{"compound": "β-copper monobromide", "space_group": "P63mc", "method": "DFT (LDA)", "volume [Å³/atom]": 20.8, "experiment": "volume = 23.77 Å³/atom (diffraction)"}
{"compound": "ilmenite cadmium metatitanate", "space_group": "R-3", "system": "(0001) plane strained biaxially by +2%", "method": "DFT-PBEsol", "static permittivity": 23.9, "experiment": "unstrained CdTiO3 (R-3): static permittivity = 20 (powder, along c, infrared reflectance)"}
{"compound": "Sn2ScTaO6", "space_group": "Pmm2", "method": "r²SCAN+rVV10", "volume [Å³/atom]": 13.6}
{"compound": "HfTiN2", "space_group": "P-6m2", "system": "(11-20) plane strained biaxially by -2%", "method": "MACE-MPA-0 (machine-learned potential)", "energy relative to the unstrained cell [meV/atom]": 15.95, "mean in-plane stress, positive in tension [GPa]": -12.41}
{"compound": "Cs2NaCoF6", "space_group": "R-3m", "system": "-0.5% biaxial strain in the (0001) plane", "method": "SevenNet-l3i5 (machine-learned potential)", "energy relative to the unstrained cell [meV/atom]": 0.174, "mean in-plane stress, positive in tension [GPa]": -0.329}
{"compound": "In3Au", "space_group": "Fm-3m", "method": "MS2", "remark": "doubtful: it includes the strain energy of another functional's geometry", "energy of formation [eV/atom]": 0.01}
{"compound": "BaAl2HfO6", "space_group": "P4/mmm", "method": "DFT (r2SCAN)", "computed band gap [eV]": 2.42}
{"compound": "Sr2TeSeO6", "space_group": "Pm", "method": "SevenNet-l3i5 (machine-learned potential)", "energy of formation [eV/atom]": -1.92}
{"compound": "SnMgO2", "space_group": "P4mm", "method": "HSE06@PBE", "computed smallest direct gap [eV]": 2.793}
{"compound": "W2Mo2S5Se3", "space_group": "P3m1", "system": "+3.6% biaxial strain in the (0001) plane", "method": "r²SCAN+D3(BJ)", "lattice constant a [Å]": 3.331, "lattice constant c [Å]": 24.90, "density [g/cm³]": 6.640, "mean distance to the nearest neighbour [Å]": 2.462, "shortest distance from S to its first shell of neighbours [Å]": 2.432, "longest distance from S to its first shell of neighbours [Å]": 2.443}
{"compound": "CaCdSnH2", "space_group": "P3m1", "method": "DFT-PBEsol", "bulk modulus [GPa]": 44}
{"compound": "InGaSe2", "space_group": "Cm", "method": "rev-vdW-DF2", "energy of formation [eV/atom]": -0.51}
{"compound": "Pt3Se2Te4", "space_group": "C2/m", "system": "ordered C2/m structure with 44% unlike-atom pairs", "method": "optB88-vdW", "density of states within about 0.2 eV of the Fermi level [states/eV per atom]": 0.338}
{"compound": "nickeline (nickel monoarsenide)", "space_group": "P63/mmc", "system": "[11-20] axis strained uniaxially by +0.75%", "method": "DFT-PBE", "remark": "doubtful", "mean Fermi velocity [10⁵ m/s]": 5.270}
{"compound": "SrPbF4", "space_group": "R-3m", "method": "DFT-PBE", "elastic Debye temperature [K]": 270.2}
{"compound": "BaCdOSe", "space_group": "Cmcm", "method": "DFT-PBE", "energy of formation [eV/atom]": -1.54}
{"compound": "tellurium", "space_group": "Pm-3m", "system": "shear strain of +3.38% between the [100] and [001] directions", "method": "DFT-PBE", "density of states within about 0.2 eV of the Fermi level [states/eV per atom]": 0.588, "mean Fermi velocity [10⁵ m/s]": 15.41, "energy relative to the unstrained cell [meV/atom]": 0.470, "shear stress [GPa]": 0.164}
{"compound": "Ga2NP", "space_group": "P-6m2", "method": "PBE+D3(BJ)", "energy of formation [eV/atom]": 0.36}
{"compound": "TaZrS4", "space_group": "P2/m", "method": "PBE+D3(BJ)", "density [g/cm³]": 5.564, "mean distance to the nearest neighbour [Å]": 2.483, "lattice constant a [Å]": 5.742, "lattice constant b [Å]": 3.455, "lattice constant c [Å]": 6.023, "β of the conventional cell [°]": 90.29}
{"compound": "NiVSbO6", "space_group": "Cc", "method": "r²SCAN+rVV10", "remark": "not the ground state", "net moment [μB/atom]": 0.22}
{"compound": "PbCdSe2", "space_group": "R-3m", "method": "DFT-PBE", "computed band gap [eV]": 0.47}
{"compound": "WMoO6", "space_group": "P4/mmm", "method": "DFT-PBE", "lattice constant a [Å]": 3.821, "lattice constant c [Å]": 7.642, "density [g/cm³]": 5.593, "mean distance to the nearest neighbour [Å]": 1.909, "shortest distance from Mo to its first shell of neighbours [Å]": 1.907, "longest distance from Mo to its first shell of neighbours [Å]": 1.910}
{"compound": "Al2SeS", "space_group": "R3m", "method": "PBE+D3(BJ)", "hole mass (harmonic mean over directions) [m_e]": 0.509, "shear modulus (Hill average) [GPa]": 19.59, "Young's modulus (Hill average) [GPa]": 48.96, "elastic constant C11 [GPa]": 102.7, "elastic constant C12 [GPa]": 27.02}
{"compound": "HfNbGe2Si2", "space_group": "C2", "method": "WC", "computed band gap [eV]": 0.00}
{"compound": "CdMnTe2", "space_group": "I-42d", "method": "DFT (LDA)", "remark": "not the ground state", "net moment [μB/atom]": 1.25}
{"compound": "HfGe4SiN8", "space_group": "C2/m", "method": "PET-OMat-S (machine-learned potential)", "lowest optical phonon at the zone centre (negative if imaginary) [cm⁻¹]": 80.16}
{"compound": "hafnium titanate", "space_group": "I-4m2", "system": "(001) plane strained biaxially by -1.6%", "method": "DFT-PBE", "remark": "without LO-TO splitting", "top optical phonon [cm-1]": 696}
{"compound": "MgCd2Cu2HgO6", "space_group": "Cm", "method": "DFT-PBEsol", "density of states within about 0.4 eV of the Fermi level [states/eV per atom]": 0.378, "spin polarisation near the Fermi level [%]": -34.57, "largest spin moment on one atom [μB]": 0.524}
{"compound": "CdHgZnTe3", "space_group": "Imm2", "method": "DFT-PBE", "hole mass (harmonic mean over directions) [m_e]": 0.092}
{"compound": "In3Ga3AlP7", "space_group": "R3m", "method": "PET-MAD-S 1.6+D3(BJ) (machine-learned potential)", "lowest optical phonon at the zone centre (negative if imaginary) [cm⁻¹]": 34.94}
{"compound": "Ga3V3As8", "space_group": "P-6", "method": "DFT-PBEsol", "volume [Å³/atom]": 23.2}
{"compound": "CsCl-type ruthenium monosilicide", "method": "DFT-PBE", "volume [Å³/atom]": 12.7}